Computed values

## Fe5Co2 (C2/m)
MACE-MPA-0 (machine-learned potential) results
polycrystalline shear modulus in the Voigt-Reuss-Hill approximation: 97.26 GPa
Hill Young's modulus EH: 252.8 GPa
Poisson's ratio (Voigt–Reuss–Hill average): 0.300
aggregate compressional wave velocity VP: 6.514 km/s
aggregate shear-wave velocity VS: 3.484 km/s
Debye temperature from elastic wave velocities: 509.5 K

## InV4C3 (P63/mmc), +3% (0001) biaxial strain
DFT (PBE) results
unit-cell parameter a: 3.050 Å
c-axis lattice parameter: 22.97 Å
density: 6.365 g/cm³
mean nearest-neighbour (NN) spacing: 2.173 Å
shortest bond length from V to its first coordination sphere: 2.018 Å
distance from V to its farthest first-shell neighbor: 2.139 Å

## Zr5HfN6 (C2/m), +1% (100) biaxial strain
DFT (PBEsol) results
unit-cell parameter a: 16.87 Å
unit cell dimension b: 3.194 Å
c-axis lattice parameter: 5.615 Å
density: 8.365 g/cm³
mean nearest-neighbour (NN) spacing: 2.263 Å
shortest bond length from Zr to its first coordination sphere: 2.271 Å

## rock-salt RbF (Fm-3m), -3% (110) biaxial strain
GW (G0W0 from LDA) results
calculated minimum direct energy gap: 9.256 eV
observed: unstrained RbF (Fm-3m): band gap 10.3 eV

## Mg3Cd (Pm-3m), +2.4% uniaxial strain along [001]
DFT (PBEsol) results
average DOS within approximately ±0.2 eV of the Fermi level: 0.414 states/eV per atom
⟨vF⟩: 10.33 10⁵ m/s
ΔE vs. the undeformed cell: 1.680 meV atom⁻¹
longitudinal stress in uniaxial tension (+) or compression (−): 0.795 GPa

## rhombohedral BiAgSe2 (R-3m), +3.6% [11-20] uniaxial strain, lateral dimensions fixed
MACE-MPA-0 (machine-learned potential) results
ΔE vs. the undeformed cell: 7.621 meV atom⁻¹
longitudinal stress in uniaxial tension (+) or compression (−): 2.594 GPa

## InGa3O6 (R3), -2% biaxial strain in the (0001) plane
DFT (PBEsol) results
cell volume per atom: 10.2 Å^3/atom

## ordered In0.5Ga0.5Se0.25Te0.75 (Pmm2)
MACE-MPA-0 (machine-learned potential) results
lowest zone-center optical phonon frequency (negative if imaginary): -90.05 cm⁻¹

## PtS2 (P-3m1)
rev-vdW-DF2 results
remark: without LO-TO splitting
top zone-centre optical mode: 333 cm⁻¹
observed: PtS2 (P-3m1): highest zone-centre phonon 343 cm⁻¹ (film, Raman)

## HgZnSe2 (R3m), -2% biaxial strain in the (0001) plane
DFT (PBEsol) results
ΔE vs. the undeformed cell: 6.489 meV atom⁻¹
avg. in-plane stress (+ = tension): -1.898 GPa

## MoO2 (Fm-3m)
PET-OMat-S (machine-learned potential) results
cell volume per atom: 10.4 Å^3/atom
observed: MoO2 (P21/c): volume 10.83 Å³/atom (diffraction)

## zinc-blende SiC, -2.4% axial strain in the [001] direction
MACE-MPA-0 (machine-learned potential) results
remark: without LO-TO splitting
top zone-centre optical mode: 751 cm⁻¹
observed: unstrained SiC (3C (zinc blende), F-43m): highest zone-centre phonon 797.5 cm⁻¹ (292 K, FTIR reflectance)

## ordered Ge0.9Si0.1 (R3m)
Tersoff (force field) results
cell volume per atom: 22.3 Å^3/atom

## K2AgVSe4 (Fddd), -3% biaxial strain in the (001) plane, other dimensions held
DFT (PBEsol) results
mean nearest-neighbour (NN) spacing: 2.560 Å
shortest bond length from V to its first coordination sphere: 2.300 Å
distance from V to its farthest first-shell neighbor: 2.300 Å

## NbTa2N3 (Imm2), +1.2% (001) biaxial strain
DFT (PBEsol) results
average DOS within approximately ±0.4 eV of the Fermi level: 0.125 states/eV per atom
ΔE vs. the undeformed cell: 6.159 meV atom⁻¹
avg. in-plane stress (+ = tension): 7.353 GPa

## IrTe2 (P-3m1)
PBE+D3(BJ) results
lowest zone-center optical phonon frequency (negative if imaginary): 122.9 cm⁻¹

## Ni6PtFe (P4/mmm)
optB88-vdW results
net magnetization: 0.85 μB/atom

## In2Ag9Au (Cmmm)
PET-MAD-S 1.6 (machine-learned potential) results
remark: without LO-TO splitting
top zone-centre optical mode: 149 cm⁻¹

## Ru2Co4InAl (R-3m)
DFT (PBE) results
remark: doubtful
average DOS within approximately ±0.2 eV of the Fermi level: 0.682 states/eV per atom
electron spin polarization in an energy window around EF: -25.49 %

## BiSb3Se2Te4 (Cm), (001) plane strained biaxially by +1.6%, remaining dimensions unchanged
DFT (PBEsol) results
ΔE vs. the undeformed cell: 3.338 meV atom⁻¹
avg. in-plane stress (+ = tension): 1.050 GPa

## Al2Te3 (P-3m1), -1.2% axial strain in the [11-20] direction
DFT-LDA results
average DOS within approximately ±0.2 eV of the Fermi level: 0.360 states/eV per atom

## In5AlAs6 (Cm), -3% uniaxial strain along [100]
PET-OMat-S (machine-learned potential) results
cell volume per atom: 28.1 Å^3/atom

## Lu2Mn21C6 (Fm-3m)
DFT (PBE) results
net magnetization: 0.65 μB/atom

## In (I4/mmm), at 4 GPa
r2SCAN meta-GGA results
average DOS within approximately ±0.2 eV of the Fermi level: 0.408 states/eV per atom
⟨vF⟩: 16.19 10⁵ m/s

## ZrAg2BaTe4 (Cmm2), +1% axial strain in the [100] direction
DFT (PBE) results
unit-cell parameter a: 8.907 Å
unit cell dimension b: 10.61 Å
c-axis lattice parameter: 6.039 Å
density: 5.556 g/cm³
mean nearest-neighbour (NN) spacing: 2.849 Å
shortest bond length from Zr to its first coordination sphere: 2.731 Å

## NiSi (Pmmn)
MACE-MPA-0 (machine-learned potential) results
remark: doubtful: it relaxed to a cell whose proportions differ from the given one's by over 8%
polycrystalline shear modulus in the Voigt-Reuss-Hill approximation: 80.38 GPa
Hill Young's modulus EH: 210.2 GPa
E − E(P213): -2.45 meV atom⁻¹
Poisson's ratio (Voigt–Reuss–Hill average): 0.308
aggregate compressional wave velocity VP: 6.807 km/s
aggregate shear-wave velocity VS: 3.587 km/s
observed: NiSi (Pnma): Young's modulus 132 GPa (average for polycrystalline thin film)

## Sb, 2D sheet
r2SCAN meta-GGA results
ionization potential: 5.11 eV

## In2NSb (R3m)
DFT (PBEsol) results
formation energy: 0.28 eV/atom

## HfTaSe4, sheet, -3% biaxial strain in its plane
PET-OMat-S (machine-learned potential) results
lowest zone-center optical phonon frequency (negative if imaginary): 74.03 cm⁻¹

## ordered NiGa0.5Al0.5 (P4/mmm), +2% (110) biaxial strain
RPBE results
cell volume per atom: 12.7 Å^3/atom

## SnCuAg (I4mm), P = 8 GPa
r2SCAN meta-GGA results
average DOS within approximately ±0.2 eV of the Fermi level: 0.255 states/eV per atom
⟨vF⟩: 10.94 10⁵ m/s

## Pt2GeSi (P21/m), +1.5% biaxial strain in the (010) plane
PET-OMat-S (machine-learned potential) results
ΔE vs. the undeformed cell: 3.107 meV atom⁻¹
avg. in-plane stress (+ = tension): 1.922 GPa